Simulation summary

Task: estimate the DFT (LDA) result for HfGeO4 (I41/amd).
Answer: volume 11.3 Å³ per atom
In experiments on HfGeO4 (I41/a), the volume is 10.34 Å³/atom (diffraction).

Q: What does MACE-MPA-0 (machine-learned potential) give for CaAgSn (C2, #5)?
A: The volume is 25.1 Å³ per atom.

Task: estimate the HSE06+D3(BJ) result for Bi2S2Se (R3m).
Answer: volume 25.5 Å³ per atom

Task: estimate the PET-OMAD-S (machine-learned potential) result for BeAg2SnS4 (I-42m, #121).
Answer: volume 20.5 Å³ per atom

Task: estimate the DFT-HSE06 result for RbLi2SbBr6 (R-3, #148).
Answer: volume 34.9 Å³ per atom

Task: estimate the DFT-HSE06 result for SrPtZnAl2 (I4mm).
Answer: volume 20.6 Å³ per atom

Task: estimate the DFT-PBEsol result for ScHf5 (P-62m).
Answer: volume 21.7 Å³ per atom

Task: estimate the AM05 result for BeGaB (F-43m, #216).
Answer: volume 10.2 Å³ per atom

Task: estimate the PET-MAD-S 1.6 (machine-learned potential) result for hafnium disulfide (Pbca, #61).
Answer: volume 19.5 Å³ per atom

Task: estimate the DFT (LDA) result for zinc blende magnesium selenide (-1.2% biaxial strain in the (001) plane).
Answer: volume 25.1 Å³ per atom

Task: estimate the DFT-r2SCAN result for PbCd2Se3 (P3m1, #156).
Answer: volume 32.1 Å³ per atom

Q: What does DFT-PBEsol give for ordered CdBeS1.5Se0.5 (Pmm2, #25)?
A: The volume is 19.6 Å³ per atom.

Task: estimate the CHGNet 0.3.0 (machine-learned potential) result for CrFeF6 (R-3, #148) (remark: not the ground state).
Answer: volume 13.1 Å³ per atom

Q: What does DFT-HSE06 give for Sr2WO5 (C2/c, #15) (-2.4% biaxial strain in the (001) plane)?
A: The volume is 14.2 Å³ per atom.

Q: What does DFT-PBEsol give for LaIrAl5 (P4/mmm)?
A: The volume is 19.0 Å³ per atom.

Task: estimate the DFT-PBEsol result for ordered IrPTe0.25Se0.75 (R3, #146).
Answer: volume 16.7 Å³ per atom

Task: estimate the PET-MAD-S 1.6+D3(BJ) (machine-learned potential) result for ordered In0.25Al0.75Se (P63mc, #186).
Answer: volume 25.8 Å³ per atom

Q: What does DFT-r2SCAN give for Lu2Ir3Ga (R-3m, #166)?
A: The volume is 17.2 Å³ per atom.

Task: estimate the r2SCAN+rVV10 result for Zr2CoIr3In2 (C222, #21) (+1% biaxial strain in the (010) plane).
Answer: volume 16.7 Å³ per atom

Q: What does DFT-r2SCAN give for NbCo3Al2 (P4/mmm) (at 10 GPa)?
A: The volume is 11.6 Å³ per atom.

Q: What does MS-B86bl give for BaSrMg (F-43m, #216)?
A: The volume is 54.9 Å³ per atom.

Q: What does DFT-PBEsol give for AlB2N2P (I-4m2) (+3% uniaxial strain along [110])?
A: The volume is 9.4 Å³ per atom.

Task: estimate the DFT (LDA) result for Ni3N (P-6m2).
Answer: volume 9.1 Å³ per atom

Q: What does DFT-r2SCAN give for aluminum vanadate (Fd-3m, #227)?
A: The volume is 10.9 Å³ per atom.

Q: What does r2SCAN+rVV10 give for PbSc2RuO6 (R3, #146)?
A: The volume is 12.6 Å³ per atom.

Q: What does WC give for LiCuAl2Se4 (I-42m, #121)?
A: The volume is 22.0 Å³ per atom.

Task: estimate the DFT-HSE06 result for ScAuAg (I4mm, #107).
Answer: volume 18.5 Å³ per atom

Q: What does rVV10 give for ordered ScAsS0.5Te2.5 (R3m, #160)?
A: The volume is 28.3 Å³ per atom.

Task: estimate the DFT (LDA) result for PbSn2Te3 (P-3m1, #164).
Answer: volume 31.0 Å³ per atom

Q: What does DFT-HSE06 give for Cs2SnCl2I2 (I4/mmm, #139) (-0.8% biaxial strain in the (100) plane)?
A: The volume is 43.3 Å³ per atom.

Q: What does HSE06+D3 give for aluminum monosulfide (Fmm2, #42)?
A: The volume is 22.2 Å³ per atom.

Q: What does SOGGA give for Ra4TeSeF4 (Cmmm, #65)?
A: The volume is 26.6 Å³ per atom.